Computed values

DFT-HSE06 run on tetragonal LiCaTiTaO6 (P42/n, tetragonal) finished: theoretical band gap = 4.03 eV
r2SCAN+U run on rhombohedral LiYVWO6 (R3, rhombohedral) finished: theoretical band gap = 1.11 eV
DFT-r2SCAN run on hexagonal AgTiS2 (P63/mmc, hexagonal) finished: theoretical band gap = 0.00 eV
DFT-r2SCAN run on orthorhombic BeI2 (Fdd2, orthorhombic) finished: theoretical band gap = 4.81 eV
DFT-HSE06 run on cubic As4S3 (P213, cubic) finished: theoretical band gap = 3.21 eV
DFT-HSE06 run on tetragonal Cu2AlGe2Si2BAs8 (P-4, tetragonal) finished: theoretical band gap = 0.67 eV
DFT-HSE06 run on Y2MgCS2 (P-3m1) finished: theoretical band gap = 1.19 eV
r2SCAN+U run on Cu11V6O26 (P-1) finished: theoretical band gap = 1.84 eV [experiment: Cu11V6O26 (P-1): band gap = 1.83 eV (film, spectroscopic ellipsometry)]
r2SCAN+rVV10 run on orthorhombic Ba5P4 (Cmce, orthorhombic) finished: theoretical band gap = 1.12 eV
DFT-HSE06 run on rhombohedral Sc2Se3 (R-3c, rhombohedral) finished: theoretical band gap = 2.01 eV [experiment: Sc2Se3 (Fddd): band gap = 2.13 eV]
DFT-r2SCAN run on rhombohedral Ba3Tb4O9 (R32, rhombohedral) (remark: 4f levels left out) finished: theoretical band gap = 3.77 eV
HSEsol run on Mg5Ga6O14 (P-1) finished: theoretical band gap = 4.81 eV
r2SCAN+rVV10 run on (NO)(PF6) (Pc) finished: theoretical band gap = 2.86 eV
HSE06+D3 run on orthorhombic SiS2 finished: theoretical band gap = 3.75 eV
DFT-HSE06 run on monoclinic Ba2YGaO5 (P21/c, monoclinic) finished: theoretical band gap = 5.20 eV
DFT-HSE06 run on MgCdZn2Se4 (I-42m) finished: theoretical band gap = 2.43 eV